Task: estimate the LDA result for a sheet of NbSe2 (P63/mmc) (4 layers).
Answer: calculated electronic band gap 0.0 eV
In the lab, bulk NbSe2 (2H, P63/mmc) shows a band gap of 0 eV (a metal, no gap).

Task: estimate the r2SCAN0+D4 result for the MgCdZn2O4 (010) surface (Amm2) (8.0-Å-thick slab).
Answer: calculated electronic band gap 1.5 eV

Q: What does HSE06@PBE give for the ordered Si0.5Ge0.5 (0001) surface (P-6m2) (slab thickness 12.9 Å, H-passivated)?
A: The calculated electronic band gap is 1.3 eV.
In the lab, Si0.5Ge0.5 (alloy, amorphous) shows an optical gap of 1.43 eV (film, hydrogenated a-Si,Ge:H, about 50 at.% Ge, magnetron sputtered, Tauc plot).

Task: estimate the PBEsol result for the V2CSi (11-20) surface (R-3m) (7.2-Å-thick slab).
Answer: calculated electronic band gap 0.0 eV

Task: estimate the HSE03 result for the B1 PbSe (001) surface (15.3-Å-thick slab).
Answer: calculated electronic band gap 1.0 eV
Experimentally, bulk PbSe (Fm-3m) has a band gap of 0.27 eV (powder, diffuse reflectance).

Task: estimate the LDA result for the ordered Sn0.5Si0.5O2 (110) surface (I41/amd) (4.6-Å-thick slab).
Answer: calculated electronic band gap 1.5 eV

Q: What does HSE06@PBE give for the CuPt-ordered In0.5Al0.5P (11-20) surface (R3m) (4.0-Å-thick slab)?
A: The calculated electronic band gap is 2.7 eV.
Experimentally, In0.5Al0.5P (alloy, F-43m) has a smallest direct gap of 2.69 eV (film, 5 K).

Task: estimate the PBE result for monoclinic HfO2 (P21/c).
Answer: calculated electronic band gap 4.0 eV
In experiments on it, the band gap is 5.8 eV (monoclinic).